First-principles data

Calculations on AlB2-type manganese diboride with B3LYP yield a formation enthalpy of -0.18 eV/atom. As measured, it has a formation enthalpy of -94.2 kJ/mol, or -0.325 eV/atom (298 K).
With r2SCANh, we obtain for alpha′-NaO5V2 a spin magnetic moment of V of 0.38 μB.
With optB86b-vdW, we obtain for Eu2Ge2OS6Zn (space group P-42_1m, No. 113) a mean atomic volume of 22.1 Å3/atom.
With r2SCAN+rVV10, we obtain for chalcopyrite AgAlS2 (space group I-42d) an atomization energy per atom of 4.17 eV/atom.
With rVV10, we obtain for anti-La2O3-type Mg3Sb2 a mean atomic volume of 27.0 Å3/atom. In the lab, it shows a volume of 26.18 Å³/atom (diffraction).
Calculations on rock-salt manganese(II) oxide (space group Fm-3m, No. 225) with r2SCANh yield a lattice parameter a of 4.415 Å. When MnO (Fm-3m) is measured, a = 4.43 Å (rock salt, powder, 293 K, paramagnetic).
With PBEsol, we obtain for xenotime terbium phosphate a highest vibrational frequency at Γ including longitudinal-transverse optical splitting of 1158 cm-1.
With QSGW, we obtain for barium hexaboride (space group Pm-3m, No. 221) (at the HSE06 geometry) a calculated VBM–CBM gap of 0.84 eV.
Calculations on KF (space group Fm-3m) (on the r2SCAN structure) with r2SCAN with independent particles and r2SCAN's gap yield a high-frequency dielectric constant ε_∞ of 2.02. When it is measured, the electronic permittivity is 1.85.
Calculations on GeNa2S4Sr (space group R3c, No. 161) with r2SCAN-L yield a formation enthalpy of -1.34 eV/atom.
Calculations on AgI3O9Pd (space group P-1, No. 2) with HSEsol yield a lattice parameter a of 7.441 Å, a unit-cell edge length b of 8.040 Å, a unit-cell edge length c of 8.248 Å, a unit cell angle ∠(b, c) of 63.66 deg, a β angle of 77.73 deg and a γ of 82.91 deg.
Calculations on delafossite copper indium oxide (space group R-3m, No. 166) with RPBE yield a mean atomic volume of 14.7 Å3/atom. In the lab, it shows a volume of 13.60 Å³/atom (diffraction).